First-principles data

Ag3BiSe4 [I-42m, no. 121], (0 0 1) surface plane | r2SCAN+rVV10 | surface formation energy: 0.36 J/m^2
ordered Hf0.5Ti1.5N [Amm2, no. 38], (1 0 2) surface plane | r2SCAN+rVV10 | surface formation energy: 2.65 J/m^2
LaScGe [I4/mmm, no. 139] | DFT (PBEsol) | net spin moment: 0.00 μB per atom
delafossite CuAlO2 [R-3m, no. 166] | an optimally tuned hybrid (PBE-based) | optimally tuned short-range exact-exchange fraction: 25.9 % | spatial spread of the Wannier orbital on which the hybrid functional is tuned: 0.92 Å²
SrCa6O(PO4)4 [R-3m, no. 166], (11-20) surface plane | DFT (r2SCAN) | surface formation energy: 0.81 J/m^2
NbS2ICl [P-1, no. 2], (1 0 2) surface plane | r2SCAN+rVV10 | surface formation energy: 0.26 J/m^2
CuAu2AsS4 [I-42m, no. 121] | hybrid DFT (HSE06) | volume: 20.9 Å³/atom
VMnGa5 [Cmmm], (310) surface | DFT (r2SCAN) | surface formation energy: 1.12 J/m^2
Ga11O15N [P1, no. 1] | DFT (r2SCAN) | volume: 10.3 Å³/atom
Na2ReBr6 [P-31m, no. 162], (0001) surface plane | r2SCAN+rVV10 | ionization potential: 6.81 eV
MnPd8Te2 [C2/m, no. 12] | DFT (r2SCAN) | bulk elastic modulus: 132 GPa
cubic Laves phase MgCu2 | DFT (r2SCAN) | shear modulus μ: 40 GPa | modulus of elasticity: 107 GPa; vs experiment: shear modulus = 36 GPa (Voigt average from measured stiffnesses)
ordered AlSb0.25P0.75 [Amm2, no. 38], (1 1 1) surface plane | r2SCAN+rVV10 | surface formation energy: 1.12 J/m^2
HfTiO4 [P-421m] | DFT (r2SCAN) | bulk elastic modulus: 225 GPa; vs experiment: HfTiO4 (columbite-type (alpha-PbO2), disordered cations, Pbcn): bulk modulus = 147 GPa (ceramic, 300 K, high-pressure x-ray diffraction)
Ag2CdSiS4 [I-42m, no. 121] | DD-r2SCANH with spin-orbit coupling | difference between the lowest direct and fundamental band gaps (E_dir − Eg) in DD-r2SCANH: 0.13 eV
CaLa2Bi2 [P4/mbm, no. 127] | r2SCAN+rVV10 | bulk elastic modulus: 50 GPa
Ag2CdSiTeSe3 [Cm] | hybrid DFT (HSE06) | bulk modulus calculated with the HSE06 hybrid functional: 47 GPa | shear modulus (HSE06): 16 GPa | HSE06 Young's modulus: 43 GPa
La8Ir24AuGa15 [Cmm2, no. 35] | DFT (r2SCAN) | volume: 17.8 Å³/atom
Nb3Cu2 [I4/mmm, no. 139], (1 0 5) surface plane | DFT (r2SCAN) | vacuum work function: 4.38 eV
K6Zn4O6(O2) [P-1] | hybrid DFT (HSE06) | theoretical VBM–CBM gap: 3.19 eV
Sc2TiO5 [Cmcm, no. 63] | hybrid DFT (HSE06) | theoretical VBM–CBM gap: 4.92 eV
RbSrBO3 [P63/mmc, no. 194] | hybrid DFT (HSE06) | theoretical minimum direct band gap: 4.84 eV | theoretical E_gap with SO coupling: 4.84 eV
AgS2 [P21/c, no. 14] | r2SCAN+rVV10 | bulk elastic modulus: 21 GPa
MgGa2SiN4 [I-42m, no. 121], (1 1 0) surface plane | HSE06, as a correction to r2SCAN+rVV10 (remark: from the mean of two faces 0.9 eV apart) | HSE06-calculated ionization energy (IE): 6.62 eV | electron affinity χ calculated with HSE06: 2.21 eV
K5Se3 [I4/m, no. 87] | hybrid DFT (HSE06) | theoretical minimum direct band gap: 1.65 eV | theoretical E_gap with SO coupling: 1.49 eV
In5AsP4 [I-4] | hybrid DFT (HSE06) | theoretical minimum direct band gap: 1.21 eV | theoretical E_gap with SO coupling: 1.16 eV
δ-TaN, dilute C impurity | DFT (r2SCAN) | C_N defect relaxation volume ΔV_rel: 0.6 Å3
SiSeS [P21/c, no. 14], cadmium-for-silicon substitution | r2SCAN+rVV10, against HSE06's band edges | position of the defect's donor level below E_CBM: 3.23 eV | acceptor level above the VBM: 1.88 eV | energy separation between the deepest defect level and the nearest band edge: 1.81 eV
Ti4VGe3 [P-31m, no. 162] | DFT (r2SCAN) | net spin moment: 0.07 μB per atom
zinc blende MgSe | r2SCAN+rVV10 | bulk elastic modulus: 51 GPa; vs experiment: MgSe (Fm-3m): bulk modulus = 62.8 GPa (powder, energy-dispersive X-ray diffraction under pressure)
Eu3NbO6 [P21/c, no. 14] | DFT (r2SCAN) | bulk elastic modulus: 139 GPa
Ti2SiAs3 [P-4m2, no. 115], (0 0 1) surface plane | DFT (r2SCAN) | r²SCAN adsorption energy of H: -0.45 eV | *OH adsorption energy ΔE from r2SCAN: 0.02 eV | r²SCAN adsorption energy difference ΔE_H − ΔE_OH: -0.47 eV